Calculated properties

formula, symmetry, system, method, remark, result, experiment
ZnSiN2, I-42d, +0.5% biaxial strain in the (001) plane, r2SCAN meta-GGA, -, strain normal to the (001) plane -0.544 %, -
BaCo2SbAs, "I4mm, tetragonal", -, DFT (PBEsol), without LO-TO splitting, highest zone-center phonon frequency 294 cm⁻¹, -
ZnHOF, "R3m, rhombohedral", initial structure: R3m, DFT (PBEsol), -, lowest optical phonon at the zone centre (negative if imaginary) 148.8 cm⁻¹; mean electronic relative permittivity 2.804; long-wavelength refractive index (mean over directions) 1.675; birefringence (extraordinary less ordinary index) -0.069, -
ZrCoAl5, "P4/mmm, tetragonal", -, HSE12s+SOC, -, calculated band gap 0.00 eV, -
CdB2GeO6, "R-3, rhombohedral", in the unit cell of MgB2GeO6, r2SCAN meta-GGA, -, static dielectric constant 8.4, -
Ir2Si3, "P-3m1, trigonal", -, r2SCAN meta-GGA, -, "resistivity times mean free path, ρλ (along c) 34.25 10⁻¹⁶ Ω m²", -
Mg3CdGe8, "R-3m, rhombohedral", -, DFT (PBEsol), -, lowest optical phonon at the zone centre (negative if imaginary) 15.23 cm⁻¹, -
V2W, "I4/mmm, tetragonal", -, DFT (PBEsol), -, bulk modulus 233 GPa, -
iridium monoboride, "Cmcm, orthorhombic", -, r2SCAN-L, -, density of states within about 0.2 eV of the Fermi level 0.195 states/eV per atom; mean Fermi velocity 5.748 10⁵ m/s, -
AlB2-type scandium diboride, "P6/mmm, hexagonal", -, HSE06 hybrid DFT, -, density of states within about 0.4 eV of the Fermi level 0.223 states/eV per atom, -
InTe, R3m, -, rev-vdW-DF2, -, volume 36.1 Å³ per atom, InTe (Fm-3m): volume = 29.22 Å³/atom (diffraction)
Lu2CrO6, "I-42m, tetragonal", in the unit cell of Lu2MoO6, r2SCAN meta-GGA, -, calculated band gap 2.43 eV, -
WMo2Pt, P4/mmm, -, PET-OMAD-S (machine-learned potential), without LO-TO splitting, highest zone-center phonon frequency 221 cm⁻¹, -
KNa2BiO4, I-42m, -, HSE06 hybrid DFT, -, calculated smallest direct gap 3.247 eV; hole mass (harmonic mean over directions) 1.848 m_e, -
Na2GeMoN4, "I-4, tetragonal", -, r2SCAN+D3(BJ)-ATM, -, lowest optical phonon at the zone centre (negative if imaginary) 132.9 cm⁻¹; mean electronic relative permittivity 5.220; long-wavelength refractive index (mean over directions) 2.285; birefringence (extraordinary less ordinary index) 0.024, -
NaLiCdTiO4, I-4, "+3% biaxial strain in the (001) plane, other dimensions held", r2SCAN meta-GGA, -, mean distance to the nearest neighbour 1.980 Å; shortest distance from Li to its first shell of neighbours 2.079 Å; longest distance from Li to its first shell of neighbours 2.079 Å, -